Calculated properties

compound & space group & system & lab value & method & volume [Å³/atom] \\
\hline
Hg$_3$Bi$_2$S$_2$Cl$_8$ & #12 & - & volume = 26.40 Å³/atom (293 K, diffraction) & r2SCAN+D3(BJ) & 26.6 \\
face-centered cubic Cu & - & - & volume = 11.81 Å³/atom (diffraction) & GGA-PBE & 12.0 \\
V$_6$CoNi & #200 & +1% uniaxial strain parallel to [001] & - & PET-OMat-S (machine-learned potential) & 12.7 \\
In$_3$NPAs & #156 & - & - & PET-OMat-S (machine-learned potential) & 23.8 \\
Ba$_3$SrBi$_2$O$_9$ & #164 & - & - & r²SCAN & 16.7 \\
W$_3$MoO$_{12}$ & #99 & -1.6% isotropic strain within the (001) plane & - & GGA-PBE & 14.2 \\
fcc Ir & #225 & - & volume = 14.15 Å³/atom (diffraction) & WC & 14.2 \\
TaHf$_4$C$_2$N$_3$ & #166 & - & - & GGA-PBEsol & 11.4 \\